First-principles data

CsCl-type MgRh in Pm-3m by DFT-PBEsol -> a-axis lattice constant 3.083 angstrom; vs experiment: a = 3.099 Å (diffraction)
NO* → N* + O* on Co(0001) by RPBE//rev-vdW-DF2 (remark: not checked against measurements) -> reaction energy at infinite separation of the adsorbed species -1.24 eV